DFT results

Formula & Symmetry & System & experimental value & Method & Remark & Result \\
\hline
BaPtAuBi$_{2}$ & - & slab model of the (100) surface, about 10 Å thick (on the ordered crystal's own axes), with Sb for the outermost Bi & - & HSE12 & - & work function 3.82 eV \\
(001) ordered Cs$_{0.5}$Li$_{0.5}$I surface & Immm & 8.6 Å film & - & PBEsol & - & electron affinity 2.12 eV \\
(100) Ti$_{2}$IrSi$_{2}$ surface & P4/mbm & 12.2 Å film & - & PBEsol & - & density of states within about 0.2 eV of the Fermi level 0.542 states/eV per atom \\
AuBiTe$_{3}$ & Cmc2$_{1}$ & - & - & HSE06 & - & volume 34.5 Å³ per atom \\
Sr2Ca2Pt2Pd & R3m & - & - & r2SCAN & - & bulk modulus 50 GPa \\
(010) Ta$_{2}$Rh$_{3}$ surface & Fdd2 & 9.8 Å film & - & HSE06 & - & work function 4.56 eV \\
Ba$_{4}$N$_{2}$HBr & R$\bar{3}$m & neutral point defect V$_{\mathrm{Ba}}$ (6-fold site), 32-atom cell, from the pure elements & - & PBEsol & - & formation energy 3.97 eV \\
(110) Ti$_{3}$Sn surface & Cmcm & 10.0 Å film & - & PBEsol & - & work function 4.59 eV \\
RbKAg2Cl6 & P-1 & - & - & r2SCAN & - & shear modulus (Hill average) 6.97 GPa; Young's modulus (Hill average) 18.09 GPa; energy of mixing from KAgCl3 and RbAgCl3 in the C2/c structure -0.444 meV/atom; Poisson's ratio (Hill average) 0.297; longitudinal speed of sound in a polycrystal 2.743 km/s; transverse speed of sound in a polycrystal 1.474 km/s \\
PbHfO$_{3}$ & P2$_{1}$/m & point defect Sb$_{\mathrm{Pb}}$, 25% Sb & undoped PbHfO3 (perovskite, Pbam): band gap = 3.4 eV (optical measurement) & HSE06 & - & theoretical widest gap near the Fermi level 2.237 eV; theoretical gap between filled and empty levels 0.000 eV \\
ordered GaAs$_{0.75}$Sb$_{0.25}$ & Cm & point defect Se$_{\mathrm{Sb}}$ (site 2 of 2), 1 in 6 & - & r2SCAN & - & substitution energy -0.23 eV \\
(110) Y$_{2}$Sc$_{3}$ surface & I4/mmm & 9.5 Å film & - & r2SCAN & doubtful: it includes the strain energy of another functional's geometry & surface energy 1.10 J/m² \\